Task: estimate the GGA-PBE result for alpha-FeF3 (remark: not the ground state; doubtful).
Answer: volume 14 Å³/atom
Measurements on it find a volume of 12.98 Å³/atom (diffraction).

Q: What does rev-vdW-DF2 give for AlB7N8 (Pmm2, #25)?
A: The formation energy is -1.1 eV/atom.